MnCa$_{2}$SbO$_{6}$ (space group No. 11) was studied in HISS (remark: not the ground state), where its theoretical maximum bandgap in the neighbourhood of the Fermi energy equals 3.144 eV, its theoretical HOMO-LUMO gap equals 3.144 eV and its highest spin moment of any atom equals 3.538 Bohr magnetons.

Al$_{4}$Fe$_{5}$W (space group No. 123) was studied in HSE06, where its magnetic moment equals 1.3 Bohr magnetons per atom.

A (010) slab of HgCd$_{2}$S$_{2}$Se (space group No. 44) (6.3 Å film) was studied in rev-vdW-DF2, where its ionization potential (IP) equals 5.6 eV.

Ag-site Au ($\mathrm{Au_{Ag}}$) (next to 3 In and 6 Sr) in InAgSr (space group No. 157) (1 in 9) was studied in r2SCAN+SOC, where its N(E) within ~0.4 eV of E$_{F}$ equals 0.550 states/eV per atom.

Hf2W10Mo9C21 (space group P-62m) (far pair) was studied in r2SCAN+SOC, where its N(E) within ~0.4 eV of E$_{F}$ equals 0.299 states/eV per atom.

Neutral As on the P site ($\mathrm{As_{P}}$) (next to 4 In) in GaIn$_{5}$P$_{2}$As$_{4}$ (space group No. 156) (36-atom cell) was studied in AM05, where its theoretical HOMO-LUMO gap equals 0.000 eV.

In experiments on AmP (Fm-3m), the volume is 23.29 Å³/atom (diffraction). Within r²SCAN, rock-salt americium phosphide is found to have an atomic volume of 24 Å³ per atom.

Within r2SCAN+rVV10, the (110) surface of Co2PdAl3 (space group P4/mmm) (7.9 Å film) is found to have a theoretical bandgap energy of 0.0 eV.

Within HSE06, the (010) surface of Ti3Mo5 (space group C2/m) (6.7 Å film) is found to have a N(E) within ~0.2 eV of E$_{F}$ of 0.838 states/eV per atom.

LaMn3Ge2 (space group P63/mmc) was studied in GGA-PBEsol (remark: without LO-TO splitting), where its top zone-centre optical mode equals 281 cm⁻¹.

Ge-site In ($\mathrm{In_{Ge}}$) in thortveitite-type scandium pyrogermanate (1 in 6) was studied in HSE06, where its theoretical maximum bandgap in the neighbourhood of the Fermi energy equals 3.264 eV, its theoretical HOMO-LUMO gap equals 2.553 eV, its total magnetic moment per cell equals 1 Bohr magnetons and its highest spin moment of any atom equals 0.728 Bohr magnetons.

A neutral vacant Se site ($\mathrm{Va_{Se}}$) (site 1 of 4) in Ga$_{3}$In$_{5}$Te$_{4}$Se$_{4}$ (space group No. 8) (48-atom cell, from the pure elements) was studied in HSE06+D3(BJ) (remark: doubtful: it includes the strain energy of another functional's geometry), where its energy of formation equals 2.8 eV.

Within r2SCAN+D4, a 2D sheet of Ga$_{5}$InTe$_{4}$S$_{2}$ (space group No. 8) (3 layers) (remark: doubtful) is found to have an electron affinity of 4.1 eV.

Within GGA-PBEsol, HgZn4STe4 (space group R3m) is found to have a lowest zone-center optical phonon frequency (negative if imaginary) of 19.64 cm⁻¹.

Within GGA-PBEsol, Pd$_{2}$Ba$_{2}$Se$_{3}$S (space group No. 6) is found to have a transverse sound velocity v$_{t}$ of the polycrystalline aggregate of 1.713 km/s and a Debye temperature Θ$_{D}$ from the average sound velocity of 190.8 K.

A neutral vacant Ta site ($\mathrm{Va_{Ta}}$) in TaZr$_{3}$Si$_{2}$ (space group No. 42) (36-atom cell) was studied in SCAN+rVV10, where its N(E) within ~0.4 eV of E$_{F}$ equals 0.532 states/eV per atom.

Ag-site Zn ($\mathrm{Zn_{Ag}}$) (site 4 of 7) in Ag$_{13}$Pd$_{3}$ (space group No. 38) (1 in 26) was studied in r²SCAN, where its lattice parameter along the a axis equals 8.198 Å, its length of lattice vector b equals 7.964 Å, its unit-cell edge length c equals 8.152 Å, its mean dopant–neighbour distance over the 12 closest atoms equals 2.848 Å and its change in average atomic volume equals -0.697 %.

Within r²SCAN, a (100) slab of Pt$_{3}$Ti (space group No. 139) (5.8 Å film) is found to have a N(E) within ~0.2 eV of E$_{F}$ of 1.028 states/eV per atom.

Within GGA-PBEsol, the (001) surface of B-Ta2O5 (space group C2/c) (5.4 Å film) is found to have an ionization potential (IP) of 7.5 eV.

Within r2SCAN+D3(BJ), Ti$_{2}$SbTe$_{2}$ (space group No. 166) is found to have a lattice parameter along the a axis of 3.841 Å, a unit-cell edge length c of 29.29 Å, a crystallographic density D$_{x}$ of 6.294 g/cm3, a ⟨d$_{NN}$⟩ of 2.762 Å and a mean spacing of neighbouring layers of 9.762 Å.

Within r2SCAN+rVV10+SOC, ruthenium monosulfide (space group No. 129) is found to have an atomic volume of 18 Å³ per atom.

Sr substituting for La (next to 6 La and 6 Sc) in La2Sc (space group R32) (1 in 16) was studied in r²SCAN, where its substitution energy E$_{sub}$ equals 0.6 eV.

Within r²SCAN, a neutral Hf vacancy (6-fold site) in Hf2Pd (space group Fd-3m) (24-atom cell) is found to have a N(E) within ~0.4 eV of E$_{F}$ of 1.019 states/eV per atom.

Al$_{4}$Ru$_{5}$Mn (space group No. 123) was studied in GGA-PBEsol, where its bulk modulus equals 226 GPa.